Pb4Cd2SnTe7 [R3m] was studied in PBEsol, where its heat of formation equals -0.33 eV atom⁻¹.
Mg5S2SeTe2 [Cm, monoclinic] was studied in PBEsol+D3(BJ), where its heat of formation equals -1.12 eV atom⁻¹.
Within r2SCAN, VWRhAg [Pmmm] is found to have a heat of formation of 0.23 eV atom⁻¹.
GeSiC3 [R-3m, rhombohedral] was studied in SCAN+rVV10, where its heat of formation equals 0.42 eV atom⁻¹.
Within RPA@r²SCAN, MgSiF6 [R-3, rhombohedral] is found to have a heat of formation of -3.55 eV atom⁻¹.
Within SCAN, Al5P3As2 [Imm2, orthorhombic] (remark: doubtful: it includes the strain energy of another functional's geometry) is found to have a heat of formation of -0.69 eV atom⁻¹.
Measurements on TiRu (Pm-3m) find a formation enthalpy of -154 kJ/mol (calorimetry). TiRu [Cmmm, orthorhombic] was studied in BLYP (remark: doubtful: it includes the strain energy of another functional's geometry), where its heat of formation equals -0.39 eV atom⁻¹.
Within optB86b-vdW, TaZr2 [I4/mmm] is found to have a heat of formation of 0.16 eV atom⁻¹.
Within PET-OMAD-S (machine-learned potential), Sr4SSe3 [P4/mmm, tetragonal] is found to have a heat of formation of -2.10 eV atom⁻¹.
Within r2SCAN, CdHg2Zn2Se5 [R3m, rhombohedral] is found to have a heat of formation of -0.56 eV atom⁻¹.
Within PBEsol, HfTi3 [P4/mmm, tetragonal] is found to have a heat of formation of 0.08 eV atom⁻¹.
Na2ScO6Cl [R-3, rhombohedral] was studied in SOGGA, where its heat of formation equals -1.13 eV atom⁻¹.
Within r2SCAN, Rb2NaAsF6 [Fm-3m, cubic] is found to have a heat of formation of -2.70 eV atom⁻¹.
Within SCAN+rVV10, InGa2P3 [Cc, monoclinic] is found to have a heat of formation of -0.39 eV atom⁻¹.
Within MS0, YLuTa2O8 [C2, monoclinic] is found to have a heat of formation of -3.43 eV atom⁻¹.
Na2Hg2TeSe [C2/m] was studied in PBEsol, where its heat of formation equals -0.49 eV atom⁻¹.